AlB2-type TiB₂ / r2SCAN-L / lattice constant a 3.023 Å / lattice constant c 3.229 Å [expt.: a = 3.028, c = 3.228 Å]
Ti2GaN [P63/mmc] / B3LYP / lattice constant a 3.018 Å / lattice constant c 13.327 Å [expt.: a = 3 Å]
Rb₅Li₆B₁₁O₂₂ [C2] / vdW-DF-cx / lattice constant a 11.660 Å / lattice constant b 7.163 Å / lattice constant c 13.764 Å / cell angle β 106.69 degrees
galena (PbS) [Fm-3m] / optB88-vdW / lattice constant a 5.994 Å [expt.: a = 5.94 Å (cubic)]
Li2SO4·H2O [P21] / r2SCAN / lattice constant a 5.457 Å / lattice constant b 4.822 Å / lattice constant c 8.134 Å / cell angle β 107.04 degrees [expt.: a = 5.455, b = 4.869, c = 8.176 Å (diffraction, on the paper's own axes)]
RbBiGeS4 [P21/c] / rev-vdW-DF2 / lattice constant a 6.601 Å / lattice constant b 6.791 Å / lattice constant c 17.820 Å / cell angle β 108.26 degrees
L12 NbRh₃ / HSE06+D3 / lattice constant a 3.799 Å [expt.: a = 3.857 Å (diffraction)]
rutile TiO₂ / HSEsol / lattice constant a 4.547 Å / lattice constant c 2.928 Å [expt.: a = 4.594 Å (rutile)]
rocksalt VN [Fm-3m] / vdW-DF3-opt2 / lattice constant a 4.094 Å [expt.: a = 4.13 Å (B1 (rock-salt), approximate composition)]
h-TbInO₃ / vdW-DF3-opt2 / lattice constant a 6.321 Å / lattice constant c 12.307 Å [expt.: a = 6.319, c = 12.295 Å (hexagonal YMnO3 type)]
Yb2Ti2O7 [Fd-3m] / BLYP / lattice constant a 10.214 Å [expt.: a = 10.03 Å (cubic pyrochlore, 300 K, powder X-ray diffraction)]
tetragonal U₃Si / AM05 / lattice constant a 5.883 Å / lattice constant c 8.406 Å [expt.: a = 6.029, c = 8.687 Å (D0c type)]
NdFeO₃ [Pnma] / HSE06+D3 / lattice constant a 5.569 Å / lattice constant b 7.706 Å / lattice constant c 5.407 Å [expt.: a = 5.589, b = 7.762, c = 5.449 Å (293 K, diffraction, on the paper's own axes)]
NaAsS₂ [P2₁/c] / optB86b-vdW / lattice constant a 5.785 Å / lattice constant b 11.405 Å / lattice constant c 5.569 Å / cell angle β 90.72 degrees
CsCdAuS₂ [Cmme] / revTPSS / lattice constant a 6.575 Å / lattice constant b 14.312 Å / lattice constant c 5.962 Å [expt.: a = 6.583, b = 14.055, c = 6.037 Å (diffraction, on the paper's own axes)]
Al₂W₃O₁₂ [Pbcn] / r2SCAN+D3 (remark: D3 may have made this false) / lattice constant a 12.507 Å / lattice constant b 9.046 Å / lattice constant c 9.119 Å
B2 IrAl [Pm-3m] / r2SCAN+D4 / lattice constant a 2.984 Å [expt.: a = 2.987 Å (B2, Ir-rich, nominal 49 at.% Al, powder metallurgy alloy, XRD)]
orthorhombic OsB₂ [Pmmn] / AM05 / lattice constant a 2.855 Å / lattice constant b 4.661 Å / lattice constant c 4.058 Å [expt.: a = 2.872, b = 4.684, c = 4.096 Å (diffraction, on the paper's own axes)]
Na₃MoO₄Cl [P4/nmm] / PBEsol / lattice constant a 7.490 Å / lattice constant c 5.322 Å [expt.: a = 7.494, c = 5.341 Å (296 K, diffraction)]
Bi₆Cu₃S₁₀I [Pnma] / HSE06 / lattice constant a 17.622 Å / lattice constant b 4.003 Å / lattice constant c 27.500 Å [expt.: a = 17.476, b = 4.008, c = 27.391 Å (296 K, diffraction, on the paper's own axes)]
CsCl-type TlBr [Pm-3m] / vdW-DF3-opt2 / lattice constant a 3.957 Å [expt.: a = 3.97 Å (cubic)]
Heusler Ni₂TiGa [Fm-3m] / optB88-vdW / lattice constant a 5.883 Å [expt.: a = 5.88 Å (diffraction)]
Zr2Ag [I4/mmm] / RPBE / lattice constant a 3.286 Å / lattice constant c 12.259 Å [expt.: a = 3.253 Å (C11b)]
ScCl₃ [R-3] / BEEF-vdW / lattice constant a 6.491 Å / lattice constant c 18.529 Å [expt.: a = 6.384, c = 17.78 Å (BiI3 type)]
MnNi [P4/mmm] / revTPSS / lattice constant a 2.522 Å / lattice constant c 3.532 Å [expt.: a = 2.6, c = 3.55 Å (L1_0, small primitive tetragonal cell)]
La₄Cu₆MnS₁₀ [P-1] / B3LYP / lattice constant a 6.795 Å / lattice constant b 7.410 Å / lattice constant c 8.971 Å / cell angle α 83.69 degrees / cell angle β 74.67 degrees / cell angle γ 89.78 degrees
hexagonal LaBr₃ [P6₃/m] / r2SCAN+D4 / lattice constant a 8.008 Å / lattice constant c 4.512 Å [expt.: a = 7.971, c = 4.522 Å]
NaSmP₂S₆ [P2₁/c] / r2SCAN / lattice constant a 11.722 Å / lattice constant b 7.356 Å / lattice constant c 11.123 Å / cell angle β 111.60 degrees
TiOCl [Pmmn] / BEEF-vdW / lattice constant a 3.337 Å / lattice constant b 3.906 Å / lattice constant c 8.321 Å [expt.: a = 3.361, b = 3.786, c = 8.045 Å (diffraction, on the paper's own axes)]
Hf₂Au [I4/mmm] / r2SCAN / lattice constant a 3.224 Å / lattice constant c 11.657 Å [expt.: a = 3.231, c = 11.606 Å (X-ray powder diffraction)]
α-alane (AlH₃) / revTPSS / lattice constant a 4.345 Å / lattice constant c 11.741 Å [expt.: a = 4.449, c = 11.804 Å (powder)]
K3SmGa3B12S12I [P6322] / optB86b-vdW / lattice constant a 12.853 Å / lattice constant c 9.291 Å [expt.: a = 12.921, c = 9.318 Å (293 K, diffraction)]